First-principles data

A tellurium atom occupying a selenium lattice site (Te_Se) in Y4AsSe3 (Pm-3m) (site fraction 1/12) was studied in HSE, where its ΔE_sub equals 1.16 eV.
Within PET-MAD-S 1.6+D3(BJ) (machine-learned potential), AsPN2F4 (Cm) is found to have a formation energy of -1.52 eV atom⁻¹.
Within AM05, a cadmium atom occupying a zinc lattice site (Cd_Zn) (next to 4 Au and 4 Zn) in ZrAuZn2 (F-43m) (site fraction 1/16) is found to have a density of states N(E) averaged over approximately EF ± 0.4 eV of 0.348 states/eV per atom.
Mg substituting for Ti in ZrTiSe4 (P2/m) (1 in 4) was studied in PET-OMat-S (machine-learned potential) (remark: doubtful: it includes the strain energy of another functional's geometry), where its ΔE_sub equals 1.80 eV.
Within HSE, LiScIrSb (F-43m) (remark: doubtful: it includes the strain energy of another functional's geometry) is found to have a formation energy of -0.99 eV atom⁻¹.
Neutral antisite tantalum on the tin sublattice (Ta_Sn) (site 2 of 2) in ordered TaSnS3.5Se0.5 (P3m1) (relative to the pure elements, supercell of 48 atoms) was studied in optB88-vdW (remark: doubtful: it includes the strain energy of another functional's geometry), where its defect formation energy equals -2.02 eV.
Within GGA-PBEsol, a beryllium atom occupying a silicon lattice site (Be_Si) (site 3 of 3) in BaSi2 (Pnma) (site fraction 1/16) is found to have a unit-cell parameter a of 8.775 Å, a b-axis lattice constant of 6.655 Å, a unit-cell edge length c of 11.29 Å, a ⟨d⟩ from the doped site to its 3 NNs of 2.306 Å and a volume change per atom of -0.971 %.
A (110) film of Mg2Sc2MnS6 (about 10 Å thick (on the ordered crystal's own axes), with O for the outermost S) was studied in GGA-PBEsol, where its net spin moment equals 0.45 μ_B/atom.
Within r²SCAN, Mg2SiO4 (Fddd) is found to have a cell volume per atom of 10.4 A^3/atom. Measurements on Mg2SiO4 (Pnma) find a volume of 10.37 Å³/atom (298 K, diffraction).
Within HSE, a neutral missing barium atom (v_Ba) in BaAg3Te3 (R-3) (calculated in a cell of 28 atoms) is found to have a density of states N(E) averaged over approximately EF ± 0.4 eV of 0.645 states/eV per atom.
Within SevenNet-l3i5 (machine-learned potential), LiLaAu2Zn2 (C2/m) is found to have a cell volume per atom of 20.4 A^3/atom.
LaScFe2O6 (R3) was studied in r²SCAN, where its maximum local spin moment equals 4.021 Bohr magnetons.
A neutral missing aluminum atom (v_Al) (site 3 of 3) in LaY2Al9 (C2/m) (calculated in a cell of 36 atoms) was studied in r²SCAN, where its avg. 1NN radial relaxation around the defect (+ outward, − inward) equals -0.099 Å and its maximum change in position of a host atom equals 0.260 Å.
An indium atom occupying a bismuth lattice site (In_Bi) in BaPd4Bi2 (P4_2/mnm) (site fraction 1/8) was studied in r²SCAN, where its ΔE_sub equals -0.23 eV.
Within r²SCAN, the (010) surface of In4GaAs4Sb (Cm) (4.3 Å film) is found to have a computed bandgap of 1.74 eV.
A bismuth atom occupying a silver lattice site (Bi_Ag) in Ag3NO3Se (R3c) (site fraction 1/12) was studied in GGA-PBEsol, where its ΔE_sub equals 0.31 eV.
NiAlS2 (I-42d) was studied in GGA-PBEsol, where its density of states N(E) averaged over approximately EF ± 0.4 eV equals 0.603 states/eV per atom, its near-EF spin polarization equals -48.54 %, its GH equals 26.54 GPa, its E_VRH equals 73.05 GPa, its single-crystal elastic constant C11 equals 114.4 GPa and its single-crystal elastic constant C12 equals 92.82 GPa.
ordered Ba0.5Ca0.5Al2Se2Te2 (C222) was studied in mBEEF, where its conduction-band effective mass equals 0.50 m0.
Within r²SCAN, the (010) Hf2NbVN4 surface (Cm) (film 6.2 angstroms in thickness) is found to have an average nearest-neighbor distance ⟨dNN⟩ of 2.024 Å, a film thickness measured between the outermost atomic centers of 4.834 Å and a minimum interatomic distance of 1.851 Å.
Within MACE-MPA-0 (machine-learned potential), FeRhCu2 (I-4m2) is found to have a wavenumber of the lowest-lying optical phonon at the Brillouin zone centre (negative if imaginary) of 133.3 cm⁻¹.
Zr5Rh2Pt (Fmmm) was studied in r²SCAN, where its unit-cell parameter a equals 9.385 Å, its b-axis lattice constant equals 9.861 Å and its unit-cell edge length c equals 13.66 Å.
N substituting for O (next to 2 Ti) in Ba3Ti2PbO9 (P-3m1) (1 in 18) was studied in HSE (remark: doubtful: the run may have ended in a false, metastable or unconverged electronic or spin state), where its ΔE_sub equals 5.47 eV.
Within r²SCAN, YNi4GaAl2 (R-3m) is found to have a density of states N(E) averaged over approximately EF ± 0.2 eV of 0.376 states/eV per atom.
Within HSE, a nickel atom occupying a rhodium lattice site (Ni_Rh) in ScRhGa5 (P4/mmm) (site fraction 1/4) is found to have a density of states N(E) averaged over approximately EF ± 0.4 eV of 0.242 states/eV per atom.
Al substituting for Ga in H3GaNF3 (C2) (1 in 6) was studied in r²SCAN, where its ΔE_sub equals -3.51 eV.
The (010) surface of HfZr2TiN4 (C2/m) (4.7 Å film) was studied in PET-MAD-S 1.6 (machine-learned potential), where its surface energy γ equals 2.96 J/m^2.
A copper atom occupying a zinc lattice site (Cu_Zn) (6-fold site) in Ca3PtZn8 (R-3m) (site fraction 1/32) was studied in r2SCAN+SOC (remark: doubtful: it includes the strain energy of another functional's geometry), where its ΔE_sub equals 0.15 eV.
Within HSE, the (001) MnTiF6 surface (Fm-3m) (film 4.0 angstroms in thickness) is found to have a surface energy γ of 0.34 J/m^2.
Within HSE, the (100) Na3TaS4 surface (I-42m) (film 15.4 angstroms in thickness) is found to have an electron affinity χ of 3.30 eV.
Within HSE, Mn2Fe5Co (P3m1) is found to have a computed bandgap of 0.00 eV.
Within GGA-PBEsol, the (11-20) Co5Pd3 surface (P3m1) (film 5.2 angstroms in thickness) is found to have a density of states N(E) averaged over approximately EF ± 0.2 eV of 1.104 states/eV per atom, a near-EF spin polarization of -73.22 % and a maximum local spin moment of 1.995 Bohr magnetons.
Within r²SCAN, neutral nitrogen in an interstitial position (N_i) in Ti5Ru4Cu (P4/m) (relative to the pure elements, supercell of 30 atoms) is found to have a defect formation energy of -1.34 eV.